CdInBr₃ in Pnma, no. 62 | r2SCAN | calculated band gap 2.50 eV
GaInSe₃ in P2₁/m, no. 11 | HSE06+D3(BJ) | calculated band gap 1.20 eV
CuPd₈, (110)-oriented slab, film thickness ~12 Å, {100}-oriented with respect to the parent cubic axes | PBEsol | calculated band gap 0.00 eV
InSiS₃ in P3̄1m, no. 162, 2D sheet, layer count 1 | HSE12s | calculated band gap 2.98 eV
Bi4Se4I3Cl in Pm | WC | calculated band gap 1.41 eV
NiSc, (110)-oriented slab, approximately 9 Å thick | HSE06 | calculated band gap 0.00 eV
RuTiZr₂N₄ in P2₁/m, no. 11 | HSEsol | calculated band gap 0.00 eV
BiAgSr in P4/nmm, no. 129 | HSE06 | calculated band gap 0.00 eV
BiPb₂ScO₆ in P2₁/c, no. 14, (0 1 0) surface, 5.8-Å-thick slab | PBEsol | calculated band gap 1.39 eV
Sr₃SSe₂ in Immm, no. 71 | HSE06 | calculated band gap 3.17 eV
AlNi₂Pt₆, (001)-oriented slab, about 8 Å thick, orientation given in the ordered crystal's axes, with iridium in place of the outermost platinum | HSE06 | calculated band gap 0.00 eV
NiRh₂Ge in Fm3̄m, no. 225, (1 1 0) surface, 6.2-Å-thick slab | PBEsol | calculated band gap 0.00 eV
PtYP in P6̄m2, no. 187, (112̄0) surface, 10.2-Å-thick slab | v2-sregTM | calculated band gap 0.00 eV
Ga₃Pd₂Mg₂, (001)-oriented slab, about 12 Å thick, orientation given in the ordered crystal's axes, with indium in place of the outermost gallium | LDA | calculated band gap 0.00 eV
AlCuCoTa in F4̄3m, no. 216, (1 1 0) surface, 8.4-Å-thick slab | WC | calculated band gap 0.00 eV
ferrous selenate (FeSeO₄) in Pmn2₁, no. 31, (1 0 0) surface, 11.9-Å-thick slab | r2SCAN (remark: not the ground state) | calculated band gap 0.82 eV
Ga₂Cs₂As₂O in C2/m, no. 12, (1 1 0) surface, 3.8-Å-thick slab | HISS+SOC | calculated band gap 2.24 eV
MnMg₁₃ in C2/m, no. 12 | HSE06 (remark: not the ground state) | calculated band gap 0.00 eV
Sc3Pt2In in P4/mmm, (101) surface, 12.6 Å film | HSE06 | calculated band gap 0.00 eV
SnCdRb₂Te₄ in I4̄2m, no. 121 | HISS | calculated band gap 1.90 eV
Al₂Ga₂Mn₃ in C2/m, no. 12, (1 0 0) surface, 8.1-Å-thick slab | HSE06 | calculated band gap 0.00 eV
AlIn₃ScN₅ in Imm2, no. 44 | PBEsol | calculated band gap 0.54 eV
molybdenum(IV) telluride (MoTe₂) in P6̄m2, no. 187, 2D sheet, 2L | LAK | calculated band gap 1.17 eV; vs lab value: MoTe2 (2H, P63/mmc): optical gap 0.96 eV (few layers, film, 3 layers, 8 K, FTIR transmittance)
Ni₆PdMn in P6̄m2, no. 187 | OFR2 | calculated band gap 0.00 eV